First-principles data

Measurements on unstrained ZnS (4H, P63mc) find a band gap of 3.85 eV. 4H-ZnS (P63mc) (-2.4% uniaxial strain along [11-20]) was studied in PBEsol, where its theoretical smallest direct gap equals 2.043 eV. PtPdCa2H8 (C2/m, No. 12) was studied in AM05 (remark: doubtful), where its electron effective mass equals 0.27 electron masses. Ga4N3As (P3m1) was studied in r2SCAN+D4, where its density of states within about 0.2 eV of the Fermi level equals 0.095 states/eV per atom. Within r2SCAN+SOC, Ni2CaAs2 (P-3m1, No. 164) is found to have a volume of 17.9 Å³ per atom. Within r2SCAN, ilmenite-type zinc metatitanate (R-3, No. 148) is found to have a lowest optical phonon at the zone centre (negative if imaginary) of 138.0 cm⁻¹, a mean electronic relative permittivity of 5.316, a long-wavelength refractive index (mean over directions) of 2.306 and a birefringence (extraordinary less ordinary index) of -0.226. Within HSE06, HgTl2SiSe4 (I-42m, No. 121) (+3.6% shear strain between [110] and [001]) is found to have a theoretical band gap of 1.46 eV. When unstrained ZnTe (F-43m) is measured, the band gap is 2.26 eV. sphalerite zinc telluride (+2.25% shear strain between [001] and [110]) was studied in HSE06, where its theoretical smallest direct gap equals 2.152 eV. Within AM05, Cd4PbS5 (I4/mmm) is found to have a theoretical band gap of 0.00 eV. Ag2SiTe3 (Cmc21) was studied in AM05 (remark: doubtful: it includes the strain energy of another functional's geometry), where its formation energy equals -0.04 eV per atom. GaBAs2 (P-4m2, No. 115) was studied in PBEsol, where its theoretical smallest direct gap equals 0.587 eV. Ni2Nb (I4/mmm, No. 139) was studied in r2SCAN, where its density of states within about 0.2 eV of the Fermi level equals 0.504 states/eV per atom and its mean Fermi velocity equals 3.797 10⁵ m/s. Within r2SCAN, ordered Si0.5Ge0.375Sn0.125 (Pm, No. 6) is found to have a formation energy of 0.08 eV per atom. Within PBEsol, MgBa2Se2Cl2 (I4/mmm, No. 139) (on the lattice of Ba2MgS2Cl2) (remark: without LO-TO splitting) is found to have a highest zone-center phonon of 404 cm⁻¹. NiIrLa (Imma, No. 74) was studied in HSE06, where its lowest optical phonon at the zone centre (negative if imaginary) equals 79.36 cm⁻¹. Within PBEsol, Ni2CuSr2 (Immm, No. 71) is found to have a density of states within about 0.2 eV of the Fermi level of 0.489 states/eV per atom, a shear modulus (Hill average) of 26.57 GPa, a Young's modulus (Hill average) of 68.56 GPa, a Drude plasma energy (mean over directions) of 3.476 eV, a resistivity times mean free path, ρλ (mean over directions) of 19.46 10⁻¹⁶ Ω m² and a Poisson's ratio (Hill average) of 0.290. Within SevenNet-0 (machine-learned potential), B4AlSb3As2 (Imm2, No. 44) (remark: without LO-TO splitting) is found to have a highest zone-center phonon of 593 cm⁻¹. AlCu2Rh (I4/mmm, No. 139) was studied in PBEsol, where its resistivity times mean free path, ρλ (mean over directions) equals 8.252 10⁻¹⁶ Ω m², its resistivity times mean free path, ρλ (in the basal plane) equals 9.057 10⁻¹⁶ Ω m², its resistivity times mean free path, ρλ (along c) equals 7.007 10⁻¹⁶ Ω m² and its Poisson's ratio (Hill average) equals 0.381. Within MACE-MPA-0 (machine-learned potential), PbH2CdO2Cl2 (P3m1, No. 156) is found to have a bulk modulus of 23 GPa. Within PBEsol, aluminum niobate (Cmmm, No. 65) (+1.5% uniaxial strain along [100]) is found to have a theoretical smallest direct gap of 1.371 eV. Within v2-sregTM, AgK2LiO2 (I4/mmm, No. 139) is found to have a hole mass (harmonic mean over directions) of 1.982 m_e. Within PET-OMat-S (machine-learned potential), PbCaTe2 (R-3m, No. 166) is found to have a volume of 34.4 Å³ per atom. Within LDA, barium oxide (P63/mmc, No. 194) is found to have a lowest optical phonon at the zone centre (negative if imaginary) of 75.61 cm⁻¹. PtSn2S4Se2 (P3m1, No. 156) was studied in r2SCAN+rVV10, where its electron effective mass equals 0.48 electron masses. Ge3O4 (Pbam, No. 55) was studied in PET-MAD-S 1.6 (machine-learned potential), where its mean lattice thermal conductivity at 300 K equals 8.937 W/(m K) and its mean lattice thermal conductivity at 300 K with a single isotope of each element equals 9.267 W/(m K).